At the PBE+D3(BJ) level, a (001) film of MgS (about 10 Å thick, with Ca for the outermost Mg) shows an EA of 1.9 eV.
At the HSE06@PBE level, Rh2O3(II)-type diindium trioxide shows a theoretical direct band gap of 2.486 eV. Experimentally, In2O3 (Ia-3) has a band gap of 2.93 eV (single crystal, photoelectron spectroscopy).
According to revPBE, rhombohedral Al3GaSbAs3 [R3m] has a CBM effective mass of 0.07 m0.
According to GGA-PBEsol, Br incorporated on the Se sublattice (Br(Se)) in a sheet of GeSb2SeTe3 (1/4 substitution) (remark: doubtful) has a work function φ of 4.9 eV.
At the MACE-MPA-0 (machine-learned potential) level, the neutral N vacancy (V(N)) (site 5 of 8) in monoclinic ScB7N8 [Cm] (48-atom host supercell, chemical potentials taken from the elemental phases) (remark: doubtful: it includes the strain energy of another functional's geometry) shows an E_form of 5.3 eV.
According to AM05, the (010) surface of gamma-Y2Si2O7 [P21/c] (16.2 Å film) has an EA of 1.8 eV.
According to PBE0@PBE, a monoclinic ordered Ga0.75Al0.25As(0 1 0) slab [Cm] (5.9-Å-thick slab) has a theoretical band-gap energy of 2.1 eV. In the lab, Ga0.75Al0.25As (alloy, F-43m) shows a band gap of 1.81 eV (film, 300 K, direct, reflectivity).
At the PET-MAD-S 1.6 (machine-learned potential) level, the (100) surface of B19 WIr [Pmma] (13.3 Å film) shows a surface energy per unit area of 2.9 J/m2.
According to r²SCAN, tetragonal ordered PbS0.5Se0.5 [P4/mmm] (remark: doubtful: it includes the strain energy of another functional's geometry) has a ΔHf of -0.7 eV/atom.
At the GGA-PBEsol level, the neutral Te vacancy (V(Te)) (site 2 of 6) in trigonal ordered Cd0.5Zn0.5Te [P3m1] (36-atom supercell) shows a mean outward relaxation of the nearest neighbours around the defect of -0.004 Å and a maximum host-atom displacement Δr_max of 1.157 Å.
According to HSE, the (0001) surface of β-Ge3N4 [P63/m] (4.6 Å film) has a theoretical band-gap energy of 1.4 eV.
According to GGA-PBE, a cubic stannic sulfide(0 0 1) slab [Fd-3m] (7.8-Å-thick slab) has a theoretical direct band gap of 1.040 eV. Experiment gives bulk SnS2 (CdI2 type, P-3m1) a smallest direct gap of 2.88 eV (single crystal, forbidden direct transitions, optical absorption).
According to LDA, trigonal Hf4ZrTi3S16 [P-3m1] (remark: doubtful: it includes the strain energy of another functional's geometry) has an alloy formation enthalpy from the P-3m1 parent compounds HfZrS4 and HfTiS4 of 1.807 meV atom⁻¹.
At the GGA-PBEsol level, a rhombohedral ordered InP0.6As0.4(11-20) slab [R3m] (8.4-Å-thick slab) shows an EA of 4.0 eV.
At the HSE level, a neutral O interstitial in SiGe [Pm] (32-atom cell) shows a theoretical largest gap near EF of 0.950 eV and a theoretical energy of the lowest unoccupied state relative to the highest occupied state of 0.950 eV. When Si0.5Ge0.5 (alloy, amorphous) is measured, the optical gap is 1.45 eV (film, hydrogenated a-Si,Ge:H, about 50 at.% Ge, glow discharge, Tauc plot).
According to GGA-PBEsol, a trigonal RhCo2(10-10) slab [P-3m1] (9.0-Å-thick slab) (remark: doubtful: it includes the strain energy of another functional's geometry) has a surface energy per unit area of 2.9 J/m2.
According to r²SCAN, an atomically thin sheet of orthorhombic CeLaTe6 [Amm2] (1 layer thick) (remark: doubtful: it includes the strain energy of another functional's geometry) has a ΔHf of -1.2 eV/atom.
According to GGA-PBEsol, a rhombohedral Lu4IrCuZn2(10-10) slab [R-3m] (4.1-Å-thick slab) has a work function φ of 3.2 eV.
According to r²SCAN, zincblende aluminium nitride has a theoretical band-gap energy of 3.9 eV. In experiments on AlN (F-43m), the band gap is 5.34 eV (zinc blende, indirect).
At the optB86b-vdW level, an atomically thin sheet of 3R-moly disulfide (N = 2 layers) (remark: doubtful) shows an EA of 4.4 eV. Experiment gives MoS2 (P63/mmc) an electron affinity of 4 eV.
At the WC level, orthorhombic IrPt2NiAl4 [Pmm2] shows an electronic DOS in a window of about ±0.4 eV centered on the Fermi energy of 0.376 states/eV per atom.
At the PET-OMat-S (machine-learned potential) level, B incorporated on the C sublattice (B(C)) (next to 1 Si and 3 Ti) in rhombohedral TiSiC2 [R3m] (1/14 substitution) shows a substitutional energy of 2.2 eV.
According to GGA-PBE, trigonal NiCuAl [P3m1] has a lattice parameter a of 2.685 Å, a c-axis lattice parameter of 6.039 Å, a ρ_calc of 6.570 g/cc, an average nearest-neighbour interatomic distance of 2.491 Å and a smallest interatomic separation of 2.457 Å.
At the GGA-PBEsol level, the (110) surface of Sc4AlN5 [I4/m] (9.8 Å film) shows a surface energy per unit area of 2.2 J/m2.